Calculated properties

With PBE0, we obtain for the magnesium cadmium mercury selenide MgCdHg2Se4 (I-42m) a calculated band gap of 1.69 eV.
Calculations on the vanadium iron fluoride VFeF6 (R-3) (+1% biaxial strain in the (0001) plane) with r²SCAN yield a volume of 12.8 Å³ per atom.
Calculations on Fe3Ni3Ga2 (Fmmm) with r²SCAN yield a density of 8.497 g/cm³, a mean distance to the nearest neighbour of 2.498 Å, a lattice constant a of 6.699 Å, a lattice constant b of 7.411 Å, a lattice constant c of 7.606 Å and a mean distance from Fe to its 12 nearest neighbours of 2.562 Å.
With N12, we obtain for Hg2Ge2Bi3As (C2) a calculated band gap of 0.00 eV.
With r²SCAN, we obtain for the rubidium calcium tantalum oxide RbCa2TaO5 (Immm) a mean electron effective mass of 1.07 electron masses.
Calculations on Bi3Sb2Se (P-3m1) (on the lattice of Bi3Sb2Te) with PBEsol yield a density of states within about 0.2 eV of the Fermi level of 0.651 states/eV per atom.
With rVV10, we obtain for Bi3AsS3Te3 (Pm) (remark: doubtful: the gap is so narrow that the bands may be inverted) a hole mass (harmonic mean over directions) of 0.201 m_e.
Calculations on TiPdSi (P-62m) with PBEsol yield a density of states within about 0.2 eV of the Fermi level of 0.558 states/eV per atom, a shear modulus (Hill average) of 88.39 GPa, a Young's modulus (Hill average) of 228.2 GPa, an elastic constant C11 of 294.9 GPa, an elastic constant C12 of 119.8 GPa and an elastic constant C13 of 141.4 GPa.
With PBEsol, we obtain for NbAu2 intermetallic (I4/mmm) an elastic Debye temperature of 238.6 K.
With HSE06, we obtain for MgH2CdO2Cl2 (P3m1) a formation energy of -1.52 eV per atom.
With HISS+SOC, we obtain for the cesium calcium cadmium sulfide Cs2CaCd2S4 (C2/m) (+2.4% uniaxial strain along [100], other dimensions held) a calculated smallest direct gap of 3.432 eV.
With HSEsol+SOC, we obtain for InSbGeTe4 (R3m) (-1% biaxial strain in the (0001) plane) a calculated band gap of 0.18 eV.
Calculations on the lithium zinc nitride Li4ZnN2 (R-3m) with r²SCAN yield a formation energy of -0.53 eV per atom.
Measurements on MoIr3 (P63/mmc) find a volume of 14.29 Å³/atom (diffraction). Calculations on MoIr3 (Pm-3m) with MACE-MPA-0 (machine-learned potential) yield a volume of 14.6 Å³ per atom.
With HSE06, we obtain for YScGe2O7 (C2) a volume of 13.1 Å³ per atom.
With LDA, we obtain for HfSn2O6 (P-31m) a lowest optical phonon at the zone centre (negative if imaginary) of 84.37 cm⁻¹.